{"formula": "IrPtSi2", "sg": "#31", "xc": "PET-OMat-S (machine-learned potential)", "lowest optical-branch frequency at the BZ center (negative for an imaginary mode) [cm^-1]": 59.37}
{"formula": "LiNaO6V2", "sg": "#15", "case": "ε_biax = +1% in the (001) plane", "xc": "DFT-PBEsol", "mean atomic volume [Å^3/atom]": 13.7, "experimental value": "unstrained LiNaO6V2 (C2/c): volume = 13.27 Å³/atom (diffraction)"}
{"formula": "AlB2GaN4", "sg": "#187", "case": "at p = 1 GPa", "xc": "MACE-MPA-0+D3(BJ) (machine-learned potential)", "mean atomic volume [Å^3/atom]": 10.7}
{"formula": "Ni3O6Te", "sg": "#146", "xc": "DFT-PBEsol", "remark": "not the ground state", "mean atomic volume [Å^3/atom]": 10.2, "experimental value": "volume = 10.37 Å³/atom (292 K, diffraction)"}
{"formula": "sillimanite (Al2SiO5)", "sg": "Pnma", "xc": "rigid-ion Morse (force field)", "mean atomic volume [Å^3/atom]": 10.0, "experimental value": "volume = 10.37 Å³/atom (diffraction)"}
{"formula": "zinc-blende CrP", "xc": "MACE-MPA-0 (machine-learned potential)", "E_f [eV/atom]": 0.05, "experimental value": "CrP (Pnma): formation enthalpy = -124.2 kJ/mol (298.15 K, chemical vapour transport equilibria)"}
{"formula": "Ru2Si2Y", "sg": "#139", "case": "at p = 4 GPa", "xc": "RPBE", "computed energy band gap [eV]": 0.00}
{"formula": "EuPbS2", "sg": "#166", "case": "ε_biax = -4.5% in the (0001) plane", "xc": "DFT-PBE", "magnetic moment per atom [Bohr magnetons per atom]": 1.75}
{"formula": "D03 GaMn3", "case": "under uniaxial strain of +4.5% in the [110] direction", "xc": "MACE-MPA-0 (machine-learned potential)", "mean atomic volume [Å^3/atom]": 12.7}
{"formula": "NbO6Pb2Sc", "sg": "#38", "case": "ε_biax = +2% in the (100) plane", "xc": "DFT-PBE", "computed smallest direct gap [eV]": 2.834, "experimental value": "unstrained NbO6Pb2Sc (alloy, Pm-3m): band gap = 3.2 eV (optical absorption edge)"}
{"formula": "Al2O8SnW", "sg": "#8", "case": "sheared by +2.25% between the [100] and [010] axes", "xc": "DFT-PBE", "mean nearest-neighbour (NN) spacing [Å]": 1.852, "smallest first-neighbour distance of oxygen [Å]": 1.721, "longest center-to-vertex distance in the O coordination polyhedron [Å]": 2.149}
{"formula": "AuCrZn2", "sg": "#123", "xc": "PET-OMat-S (machine-learned potential)", "remark": "not the ground state", "mean atomic volume [Å^3/atom]": 15.4}
{"formula": "HfN3TiZr", "sg": "#44", "xc": "PBE+rVV10L", "density of electronic states g(E) within roughly 0.2 eV on either side of the Fermi level [states/eV per atom]": 0.398}
{"formula": "Al3N8V3", "sg": "#146", "xc": "DFT-PBE", "remark": "doubtful: it includes the strain energy of another functional's geometry", "E_f [eV/atom]": -1.03}
{"formula": "H2CdGeO4", "sg": "Pm", "case": "-1% biaxial strain in the (001) plane", "xc": "DFT-r2SCAN", "mh* (harmonic average over directions) [m₀]": 1.536}
{"formula": "GeN8Si2Sn3", "sg": "#6", "case": "under uniaxial strain of +1% in the [001] direction", "xc": "SevenNet-0 (machine-learned potential)", "E(ε) − E(0) [meV per atom]": 0.530, "tension-positive uniaxial stress [GPa]": 1.231}